Computed values

copper chloride CuCl (space group F-43m, cubic), with the lattice vectors of CuBr by r2SCAN meta-GGA → longitudinal sound speed in the polycrystalline material 3.435 km/s, shear sound speed (polycrystalline) 1.915 km/s, Θ_D (elastic) 224.5 K [experiment: unstrained CuCl (F-43m): Debye temperature = 180 K (from elastic constants, from measured elastic constants with the piezoelectric term); unstrained CuCl (zincblende, F-43m): longitudinal speed of sound = 3.512 km/s (Hill average from single-crystal stiffnesses, ultrasonic pulse), transverse speed of sound = 1.456 km/s (Hill average from single-crystal stiffnesses, ultrasonic pulse)]
Zr4MoN5 (space group R-3m) by WC → average DOS within approximately ±0.2 eV of the Fermi level 0.459 states/eV per atom
MgNbCo4Ga2 (space group P4/mmm) by DFT (PBEsol) → average DOS within approximately ±0.2 eV of the Fermi level 0.638 states/eV per atom, electron spin polarization in an energy window around E_F 46.17 %, max. atomic spin moment m_s 0.303 μB
In3Ga2BSb6 (space group P3m1, trigonal) by PET-OMAD-S (machine-learned potential) → lowest optical-branch frequency at the BZ center (negative for an imaginary mode) 22.89 1/cm